compound, symmetry, system, observed, method, result
hafnium molybdenum gallium hydride (Hf3Mo2Ga3H), "P63/mcm, #193", -, -, r2SCAN, ρ 11.13 g/cc; decomposition energy (negative if stable) 26 meV per atom; cohesive energy per atom 5.04 eV atom⁻¹; N(EF) 0.64 per eV per atom
niobium platinum selenide (Nb2PtSe6), "C2/m, #12", -, -, r2SCAN+D4, magnetization M 0.0 μB per atom
Na3Th(PO4)(P2O7), "P-1, #2", -, -, r2SCAN, E_f -2.8 eV atom⁻¹
cesium titanium chloride (Cs2TiCl6), "Fm-3m, #225", -, -, HSE06, calculated direct band gap 3.59 eV
M'-LuTaO4, -, temperature: 300, -, "Boltzmann equation in PET-MAD, on a structure that the potential relaxed and DFT didn't", "κC/(κP + κC) at 300 K (phonon BTE, ML potential) 6 %; 4-phonon scattering normalised by total scattering for heat-transporting modes at 300 K (phonon Boltzmann equation, MLFF) 4 %; phonon mean free path at 50% cumulative lattice thermal conductivity at 300 K (BTE, machine-learning potential) 18.2 nm"
CaGaSnN3, R3m, -, -, r2SCAN, average volume per atom 13 Å^3/atom
delafossite CuTaN2, R-3m, -, "volume = 12.38 Å³/atom (293 K, diffraction)", r2SCAN+rVV10, average volume per atom 12 Å^3/atom
barium gallium silicide (BaGaSi), "P-6m2, #187", -, -, rev-vdW-DF2, magnetization M 0.0 μB per atom